DFT results

Formula & Symmetry & Case & Functional & Remark & Result & observed \\
\hline
Fe2Co2Al & R-3m & - & r2SCAN & - & atomic volume 11.5 Å3/atom & - \\
Zr$_5$OsIr$_2$ & #38 & (1 0 0) facet & r2SCAN & - & adsorption energy E$_{ads}$ of H at the r2SCAN level -1.051 eV & - \\
L21 MgNi$_2$Sb & - & (1 1 0) facet, treated as non-magnetic & PBEsol & - & E$_{surf}$ 0.94 J/m² & - \\
8H-SiC & #186 & - & r2SCAN+rVV10 & - & density 3.23 g/cc; decomposition energy ΔE$_d$ (compound minus competing phases) -324 meV per atom; cohesive energy (E$_{coh}$) 6.59 eV/atom & SiC (F-43m): cohesive energy = 6.48 eV per atom (with the zero-point energy taken out); SiC (phase not stated): density = 3.2 g/cm³ (fiber) \\
SrLaGa$_4$ & #191 & - & r2SCAN & - & compression modulus 58 GPa & - \\
LaNi$_2$Si & #166 & - & r2SCAN & - & ΔE$_f$ -0.66 eV/atom & - \\
K16Na16SnO3(TeO3)15 & P3 & - & r2SCAN & - & ΔE$_f$ -1.58 eV/atom & - \\
La$_2$MgSi$_2$ & #127 & (1 1 0) facet & r2SCAN & on (110), nearest to Mg & activation barrier E$_a$ for CO$_2$(ads) dissociation calculated with the r2SCAN functional 0.38 eV; CO$_2$ dissociation TS energy (r2SCAN) -2.26 eV & - \\